First-principles data

Within PBE, monoclinic ordered YTa₀.₅Nb₀.₅O₄ (P2) is found to have a unit cell dimension a of 5.143 Å, a cell length b of 5.508 Å, a unit-cell parameter c of 5.336 Å, a mass density of 6.407 g/cm^3, an average nearest-neighbour interatomic distance of 1.985 Å and a ∠(a, c) of the conventional cell of 96.29 deg.
monoclinic Co₃Ir₃MoTa (Pm) was studied in MACE-MPA-0 (machine-learned potential), where its mean atomic volume equals 13.5 Å3/atom.
orthorhombic Ga₂BP₃ (Imm2) was studied in PBE+D4, where its theoretical energy gap equals 0.82 eV.
Within r2SCAN, a two-dimensional structure of ordered InTe₀.₂₅Se₀.₂₅S₀.₅ (-2% uniaxial strain in its plane, at right angles to a shortest lattice vector) is found to have an average electron effective mass of 0.23 m₀.
Within MS2, Ga4Te3S (P3m1) (remark: doubtful: it includes the strain energy of another functional's geometry) is found to have a ΔE_f of -0.38 eV atom⁻¹.
Within PBE+D3(BJ), tetragonal Cu₂AgN (P4/mmm) is found to have a mean atomic volume of 15.5 Å3/atom.
Within PBEsol, monoclinic ordered Sn₀.₇₅Si₀.₇₅Ge₀.₅C (Cm) (+3% biaxial strain in the (001) plane) is found to have a mean atomic volume of 16.7 Å3/atom.
YScGaN3 (P3m1) was studied in PBEsol, where its average electron effective mass equals 0.35 m₀.
In experiments on TaSe2 (P63/mmc), the plasma energy is 0.746 eV (along c, from the spectral weight below 2,000 cm⁻¹, by infrared reflectivity, on a single crystal). In experiments on TaSe2 (P63/mmc) at ambient pressure, the plasma energy is 0.746 eV (single crystal, along c, polarised reflectivity). Within PBE+D3(BJ), hexagonal tantalum(IV) selenide (P6₃/mmc) (at 4 GPa) is found to have a N(E) within ~0.2 eV of E_F of 0.818 states/eV per atom, a direction-averaged Drude plasma frequency of 3.233 eV, a Drude ħω_p (ab-plane component) of 3.463 eV, a ħω_p,c of 2.715 eV, a mean ρ_0 × λ over crystal directions of 15.00 10⁻¹⁶ Ω m² and a (ρλ)_ab of 12.03 10⁻¹⁶ Ω m².
Within PBE, trigonal Ag₃IBr₂ (P-3m1) (remark: without LO-TO splitting) is found to have a maximum zone-center phonon frequency (no LO-TO splitting) of 115 cm⁻¹.
Within LDA, ScGa2AlO6 (R-3) (R-3 order with 0% unlike pairs) is found to have a theoretical energy gap of 3.74 eV.
CuAu-ordered GaP₀.₅As₀.₅ (+1% uniaxial strain along [001]) was studied in PBEsol, where its strain energy equals 0.534 meV/atom and its uniaxial stress (tension positive) equals 0.894 GPa.
Within TPSS, gamma′-PdFe₃N (-1.5% biaxial strain in the (001) plane) is found to have a N(E) within ~0.2 eV of E_F of 0.772 states/eV per atom, a near-E_F spin polarization of -58.61 % and a largest local magnetic moment (spin contribution) of 2.623 Bohr magnetons.
Within r2SCAN, KScZr2O6 (Pmm2) (remark: doubtful) is found to have a hole effective mass (harmonic mean over directions) of 2.420 m₀.
Within PBEsol, monoclinic GeSn₂N₄ (P2₁/m) (-1.5% uniaxial strain along [001]) is found to have a strain energy of 1.268 meV/atom and a uniaxial stress (tension positive) of -1.585 GPa.
trigonal TiZrHfN₃ (P3m1) was studied in PBE, where its N(E) within ~0.2 eV of E_F equals 0.343 states/eV per atom.
triclinic H₁₂CuSnN₂O₆ (P-1) (-3% biaxial strain in the (100) plane) was studied in MS2, where its hole effective mass (harmonic mean over directions) equals 2.334 m₀ and its largest local magnetic moment (spin contribution) equals 0.690 Bohr magnetons.
Within optB86b-vdW, tetragonal MoTaC₂ (P4/mmm) is found to have a mean atomic volume of 10.7 Å3/atom.
Within PET-MAD-S 1.6 (machine-learned potential), orthorhombic CdRh₂Ge₃ (Fmm2) is found to have a mean atomic volume of 16.6 Å3/atom.
orthorhombic dipotassium trisulfide (Cmc2₁) (+1.5% biaxial strain in the (001) plane) was studied in PBEsol, where its strain energy equals 1.465 meV/atom and its average in-plane normal stress (+ tensile, − compressive) equals 0.586 GPa.
orthorhombic ordered AlP₀.₂₅As₀.₇₅ (Amm2) was studied in PBE0, where its theoretical energy gap equals 2.71 eV.
Within PBE, Y10NiIn3 (P63/mmc) is found to have a net spin moment of 0.00 Bohr magnetons per atom.
Within rev-vdW-DF2, PbSnBr2I2 (Pm) (+1.6% biaxial strain in the (001) plane) is found to have a longest Sn–X distance (X = first-shell neighbor) of 3.262 Å and a (001) out-of-plane strain of -1.784 %.
Within MS2, a two-dimensional structure of ordered Zr₀.₅Hf₀.₅PCl (remark: doubtful) is found to have an IP of 6.93 eV.
SrTl (Pm-3m) (+1.2% biaxial strain in the (001) plane) was studied in r2SCAN, where its N(E) within ~0.2 eV of E_F equals 0.528 states/eV per atom, its avg. Fermi velocity v_F equals 8.659 10⁵ m/s, its strain energy equals 1.837 meV/atom and its average in-plane normal stress (+ tensile, − compressive) equals 0.638 GPa.
Within SevenNet-l3i5 (machine-learned potential), rhombohedral ordered InGa₀.₅Al₀.₅O₃ (R3) (+2% uniaxial strain along [0001]) is found to have a mean atomic volume of 11.2 Å3/atom.
Within PBEsol, C11b molybdenum digermanide (-1% biaxial strain in the (001) plane) is found to have a N(E) within ~0.2 eV of E_F of 0.248 states/eV per atom, an avg. Fermi velocity v_F of 4.106 10⁵ m/s, a strain energy of 4.072 meV/atom and an average in-plane normal stress (+ tensile, − compressive) of -4.263 GPa.
orthorhombic ordered Pb₂GeSe₂Te₀.₅S₀.₅ (Amm2) (on the lattice of Pb4Sn2Se4TeS) was studied in PBEsol, where its average electron effective mass equals 1.47 m₀.
LiSbTe2 (P-3m1) (-1% uniaxial strain along [0001]) was studied in PBEsol, where its lowest optical phonon frequency at Γ (imaginary shown as negative) equals 72.23 cm⁻¹.
Within r2SCAN, orthorhombic Sn₃Ag₇Au₂ (Amm2) (+3.6% shear strain between [010] and [100]) is found to have a strain energy of -0.488 meV/atom and a τ of -0.284 GPa.
Within PBE, trigonal ordered Cd₀.₂₅Zn₀.₇₅S₀.₅Se₀.₅ (P3m1) is found to have a theoretical direct gap E_g,dir of 0.719 eV.
Within r2SCAN, trigonal ZnPbSSe (P3m1) is found to have a mean atomic volume of 26.9 Å3/atom.